Computed values

Formula, Symmetry, System, experiment, Functional, Remark, Result
La-Pt compound LaPt5, P6/mmm, -, volume 18.42 Å³/atom (diffraction), PBEsol, -, V/N 18.3 Å³ per atom
ordered Ta0.25Nb0.75As0.5P0.5, Cm, +1% biaxial strain in the (001) plane, -, PBEsol, -, strain energy 2.804 meV atom⁻¹; mean in-plane stress σ∥ (positive = tensile) 2.852 GPa
Ru-Rh-Ni compound Ru2RhNi, P3m1, -, -, r2SCAN, -, density of electronic states g(E) within roughly 0.2 eV on either side of the Fermi level 1.182 states/eV per atom
MgCr4O8 (magnesium chromium oxide), F-43m, -0.5% biaxial strain in the (001) plane, -, PBE, -, crystallographic density Dx 4.147 g/cm³; average nearest-neighbor distance ⟨dNN⟩ 1.946 Å; shortest O–X distance (X in the first shell) 1.928 Å; largest O–ligand distance in the first coordination shell 2.005 Å; (001) out-of-plane strain 0.546 %
ordered Zr0.5Ti0.5Cl4, P2, "+1.5% biaxial strain in the (001) plane, other dimensions held", -, r2SCAN+D3(BJ), doubtful, electron band mass 6.03 m0
Ca4Mn2Fe7O17 (calcium manganese iron oxide), P1, -, -, PBE+U, -, maximum local spin moment 4.290 μB
ordered W0.75Mo0.25S1.5Se0.5, P3m1, +3% uniaxial strain along [11-20], -, GFN1-xTB (tight binding), -, electron band mass 0.83 m0
Rh-Co-Al compound RhCoAl2, P4/mmm, -, -, r2SCAN, -, V/N 12.3 Å³ per atom
Zr2TiPdSi4 (zirconium titanium palladium silicide), Pm, +1.2% biaxial strain in the (010) plane, -, r2SCAN, -, V/N 17.1 Å³ per atom
ordered Ba0.5Sr0.5ZrO3, P4/mmm, +3.6% biaxial strain in the (001) plane, -, PBEsol, -, V/N 15.2 Å³ per atom
Cs2NaCl3 (cesium sodium chloride), P-3m1, -, -, PET-MAD-S 1.6 (machine-learned potential), -, lowest zone-centre optic mode frequency (negative when imaginary) 44.17 cm-1
LaGeSi, I-4m2, -, -, PBEsol, doubtful: it includes the strain energy of another functional's geometry, formation energy per atom -0.71 eV atom⁻¹
Ba2PCl, R-3m, +1.5% biaxial strain in the (10-10) plane, unstrained Ba2PCl (R-3m): volume 35.15 Å³/atom (diffraction), SevenNet-l3i5 (machine-learned potential), -, V/N 36.4 Å³ per atom
ordered Mg0.375Zn0.625O, P3m1, +1% uniaxial strain along [1-100], -, PBEsol, -, electron band mass 0.24 m0
LaNbSe4 (lanthanum niobium selenide), P-4m2, at 4.5 GPa, -, PBEsol, -, V/N 23.6 Å³ per atom
Li2FeCl4 (lithium iron chloride), Cmmm, -, -, PET-OMat-S (machine-learned potential), without LO-TO splitting, top zone-centre optical mode 330 cm-1
hexagonal Na3Sb, P63/mmc, -0.8% biaxial strain in the (0001) plane, "Na3Sb (hexagonal, P63/mmc): band gap 1.1 eV (n-type photocathode)", PBE, -, calculated minimum direct band gap 0.414 eV
In2SeS, -, "sheet, +1.5% biaxial strain in its plane", -, r2SCAN, doubtful, valence band maximum below the vacuum level 6.27 eV
omega-phase Ti, -, +0.5% uniaxial strain along [11-20], -, PET-OMAD-S (machine-learned potential), -, strain energy 0.170 meV atom⁻¹; axial stress under uniaxial loading (tensile positive) 0.744 GPa
Cu-Ni-Ag compound Cu2NiAg, F-43m, -, -, PBEsol, -, formation energy per atom 0.18 eV atom⁻¹
ordered Mo0.75W0.25S2, P-6m2, -, -, GFN1-xTB (tight binding), doubtful: it relaxed to a cell whose proportions differ from the given one's by over 8%; without LO-TO splitting, top zone-centre optical mode 443 cm-1
Au-Hg-Sn compound AuHgSn8, C222, -, -, vdW-DF2, -, formation energy per atom 0.05 eV atom⁻¹
Y2InGaO6, P-6m2, -, -, HSE06@PBE, -, calculated minimum direct band gap 4.242 eV
CsIn4Se3 (cesium indium selenide), P4/mmm, -, -, PET-OMAD-S (machine-learned potential), -, V/N 33.1 Å³ per atom
rocksalt InN, -, at 3 GPa, -, TPSS, -, density of electronic states g(E) within roughly 0.2 eV on either side of the Fermi level 0.009 states/eV per atom
PbRuO4, P-421m, -, -, PBEsol, "doubtful: the average over energy may be far from the value at the Fermi level itself, and can even change the other way", density of electronic states g(E) within roughly 0.4 eV on either side of the Fermi level 0.423 states/eV per atom
HfVO4, P-4m2, -, -, WC, -, maximum local spin moment 1.017 μB
GeSe, -, "2D slab, +2.25% uniaxial strain along a shortest lattice vector", -, PBE, -, strain energy 2.054 meV atom⁻¹; uniaxial membrane stress (negative in compression) 0.734 N/m
Ti2NbN3, Immm, "+2.25% biaxial strain in the (001) plane, other dimensions held", -, r2SCAN, -, average nearest-neighbor distance ⟨dNN⟩ 2.152 Å; shortest Nb–X distance (X in the first shell) 2.200 Å; largest Nb–ligand distance in the first coordination shell 2.220 Å
Ag-Pt-Zn compound Ag2PtZn, P4/mmm, -, -, PBEsol, -, V/N 15.5 Å³ per atom
ordered Sn0.5Ge0.5Si2N4, Pm, -, -, PBE, -, a 7.885 Å; unit cell dimension b 3.037 Å; lattice constant c 7.964 Å; crystallographic density Dx 4.149 g/cm³; average nearest-neighbor distance ⟨dNN⟩ 1.772 Å; cell angle beta (conventional cell) 119.3 deg
ordered InGa0.5Al0.5Se3, -, "2D slab, +3% biaxial strain in its plane", -, PBEsol, -, electron band mass 0.33 m0